Computed values

Experiment gives YSb (Fm-3m) a volume of 29.28 Å³/atom (diffraction). rock-salt YSb was studied in r2SCAN+rVV10, at 300 K with vibrations, where its volume equals 29.8 Å³/atom.

In the lab, SrMgSnSe4 (Fdd2) shows a volume of 28.47 Å³/atom (293 K, diffraction). Within r2SCAN meta-GGA, SrMgSnSe4 (Fdd2, orthorhombic) is found to have a volume of 29.2 Å³/atom.

When CsAu (Pm-3m) is measured, the volume is 38.71 Å³/atom (diffraction). Within revTPSS, CsCl-type CsAu is found to have a volume of 38.0 Å³/atom.

Within DFT (PBEsol), rhombohedral CsGeCl3 (R3m) is found to have a volume of 30.4 Å³/atom.

Measurements on Gd(NO3)(OH)2 (P21) find a volume of 10.11 Å³/atom (296 K, diffraction). Within PBE+D3, Gd(NO3)(OH)2 (P21, monoclinic) is found to have a volume of 10.1 Å³/atom.

Within PET-OMATPES (a learned potential that was trained on r2SCAN), at its own relaxed structure and not DFT's, LaRh (Cmcm) is found to have a volume of 23.7 Å³/atom.

Experiment gives YH2 (Fm-3m) a volume of 12.02 Å³/atom (diffraction). Within PET-OMat (a learned potential that was trained on PBE), at its own relaxed structure and not DFT's, delta-YH2 is found to have a volume of 11.8 Å³/atom.

In the lab, LaSe (Fm-3m) shows a volume of 27.82 Å³/atom (diffraction). Within revTPSS, rock-salt LaSe (Fm-3m) is found to have a volume of 28.0 Å³/atom.

Measurements on Cr3B4 (Immm) find a volume of 8.20 Å³/atom (diffraction). Within AM05, Cr3B4 (Immm, orthorhombic) is found to have a volume of 7.8 Å³/atom.

Experiment gives Ni2Si (Pnma) a volume of 10.87 Å³/atom (diffraction). Ni2Si (Pnma) was studied in r2SCAN meta-GGA, where its volume equals 10.7 Å³/atom.

In the lab, KYbSiS4 (P21) shows a volume of 24.10 Å³/atom (298 K, diffraction). KYbSiS4 (P21, monoclinic) was studied in optB88-vdW, where its volume equals 24.3 Å³/atom.

Measurements on NaIn(TeO3)2 (Pbca) find a volume of 14.96 Å³/atom (298 K, diffraction). NaIn(TeO3)2 (Pbca, orthorhombic) was studied in DFT (PBE), where its volume equals 15.8 Å³/atom.

Ti2Ag (I4/mmm) was studied in AM05, where its volume equals 16.6 Å³/atom.

As measured, Fe2CoGa (Fm-3m) has a volume of 11.99 Å³/atom (diffraction). Fe2CoGa (F-43m, cubic) was studied in DFT (PBEsol), where its volume equals 11.2 Å³/atom.

As measured, LuB2 (P6/mmm) has a volume of 11.26 Å³/atom (diffraction). Within PET-OMATPES (a learned potential that was trained on r2SCAN), at its own relaxed structure and not DFT's, AlB2-type LuB2 is found to have a volume of 11.2 Å³/atom.

Experimentally, In2Te3 (F-43m) has a volume of 35.18 Å³/atom (diffraction). Within revPBE+D3, In2Te3 (Imm2, orthorhombic) is found to have a volume of 34.5 Å³/atom.